Computed values

optB86b-vdW predicts that AlN (Fm-3m) has an atomic volume of 8.3 Å^3/atom. In experiments on AlN (P63mc), the volume is 10.43 Å³/atom (diffraction).
GGA-PBEsol predicts that orthorhombic KLiTa2O6 (Pmm2, #25) has an atomic volume of 12.5 Å^3/atom.
GGA-PBE predicts that FePt2Ni (P4/mmm) has an atomic volume of 13.8 Å^3/atom.
DFT-LDA gives tetragonal MgZnO2 (I-42d, #122) an atomic volume of 12.0 Å^3/atom.
PET-OMat-S (machine-learned potential) predicts that cubic Sn2Cu (Fm-3m, #225) has an atomic volume of 22.9 Å^3/atom.
SCAN predicts that platinum (Pt) (at a pressure of 3 GPa) has an atomic volume of 14.8 Å^3/atom. When Pt (Fm-3m) at ambient pressure is measured, the volume is 15.08 Å³/atom (diffraction).
PET-OMat-S (machine-learned potential) predicts that tetragonal MgTaNbO6 (P-421m, #113) (biaxially strained by -1.2% in the (001) plane) has an atomic volume of 11.6 Å^3/atom.
DFT-LDA gives tetragonal RuPtNi4Si6 (I-42m, #121) an atomic volume of 13.1 Å^3/atom.
PET-OMAD-S (machine-learned potential) gives tetragonal InAl2 (I4/mmm, #139) (at a pressure of 12 GPa) an atomic volume of 16.8 Å^3/atom.
GGA-PBE predicts that orthorhombic TaNbO5 (Pmm2, #25) (under uniaxial strain of +1% in the [001] direction) has an atomic volume of 12.8 Å^3/atom.
r²SCAN gives LiSbS2 (P4/mmm) an atomic volume of 19.9 Å^3/atom.
PET-OMAD-S+D3(BJ) (machine-learned potential) predicts that rhombohedral BiCu3S3 (R-3, #148) (biaxially strained by +1.6% in the (0001) plane) has an atomic volume of 17.4 Å^3/atom. When unstrained BiCu3S3 (P212121) is measured, the volume is 19.26 Å³/atom (diffraction).
MACE-MPA-0 (machine-learned potential) gives cubic Gd3YNi4Sb4 (P-43m, #215) (at a pressure of 12 GPa) an atomic volume of 19.8 Å^3/atom.
GFN1-xTB (tight binding) gives gallium nitride (GaN) (biaxially strained by -1.5% in the (0001) plane) an atomic volume of 12.7 Å^3/atom. In the lab, unstrained GaN (P63mc) shows a volume of 11.52 Å³/atom (diffraction).
GFN1-xTB (tight binding) gives In4NP3 (R3m) an atomic volume of 24.4 Å^3/atom.
GGA-PBE predicts that orthorhombic TiVGe2Si2 (F222, #22) (under uniaxial strain of -0.8% in the [100] direction) has an atomic volume of 14.4 Å^3/atom.
GGA-PBE predicts that tetragonal BST50 (BaSrTi2O6) (P4/mmm, #123) (under uniaxial strain of -0.5% in the [001] direction) has an atomic volume of 12.6 Å^3/atom.
PET-OMat-S (machine-learned potential) predicts that TiCrC2 (R-3m) has an atomic volume of 9.3 Å^3/atom.
rev-vdW-DF2 predicts that monoclinic Ge2SSe (P21/c, #14) has an atomic volume of 22.2 Å^3/atom.
PET-OMat-S (machine-learned potential) gives tetragonal AgNaO (P4/mmm, #123) (at a pressure of 2.5 GPa) an atomic volume of 15.4 Å^3/atom. In the lab, AgNaO (I-4m2) at ambient pressure shows a volume of 17.37 Å³/atom (diffraction).
GGA-PBE gives orthorhombic HfTiGe2 (Amm2, #38) an atomic volume of 17.7 Å^3/atom.
r²SCAN predicts that monoclinic niobium dioxide (NbO2) (C2/m, #12) has an atomic volume of 13.5 Å^3/atom. As measured, NbO2 (I41/a) has a volume of 11.71 Å³/atom (diffraction).
GGA-PBE predicts that monoclinic In2Au2O3Se3 (C2, #5) has an atomic volume of 19.9 Å^3/atom.
SevenNet-0 (machine-learned potential) gives hexagonal Cd2SSe (P-6m2, #187) (biaxially strained by +1.2% in the (0001) plane) an atomic volume of 22.9 Å^3/atom.
GGA-PBE gives monoclinic GaAlN2 (Cm, #8) (biaxially strained by -1.2% in the (100) plane) an atomic volume of 11.0 Å^3/atom.
revPBE+D3(BJ) predicts that cubic calcium fluoride has an atomic volume of 14.0 Å^3/atom. Experiment gives CaF2 (Fm-3m) a volume of 13.59 Å³/atom (diffraction).
GGA-PBE gives hexagonal Ru4SiGe (P-6m2, #187) an atomic volume of 13.8 Å^3/atom.
GGA-PBEsol predicts that orthorhombic RuIrO4 (Cmmm, #65) (biaxially strained by -2.4% in the (010) plane) has an atomic volume of 10.1 Å^3/atom.
r²SCAN predicts that NaNO3 (R3m) has an atomic volume of 11.8 Å^3/atom. In experiments on NaNO3 (R-3c), the volume is 12.28 Å³/atom (diffraction).
PBEsol+D3(BJ) gives trigonal MgAl2SiO6 (P-3m1, #164) (biaxially strained by -3% in the (0001) plane) an atomic volume of 9.4 Å^3/atom.
r²SCAN+SOC gives Ba2ZrTiO6 (P4/mmm) (at 12 GPa) an atomic volume of 13.0 Å^3/atom.
DFT-LDA predicts that 1T-platinum diselenide (under uniaxial strain of +1% in the [0001] direction) has an atomic volume of 19.3 Å^3/atom. Experimentally, unstrained PtSe2 (P-3m1) has a volume of 20.18 Å³/atom (diffraction).